## Ti3Au [P4/mmm], under biaxial strain of -1% in the (001) plane
HSE12s results
V/N: 16.8 Å3/atom
expt.: unstrained Ti3Au (Pm-3m): volume = 17.83 Å³/atom (diffraction)

## MgSnO2 [I4mm], +0.5% biaxial strain in the (100) plane
PET-OMat-S+D3(BJ) (machine-learned potential) results
softest optical mode frequency at q = 0 (negative if unstable): 203.4 cm⁻¹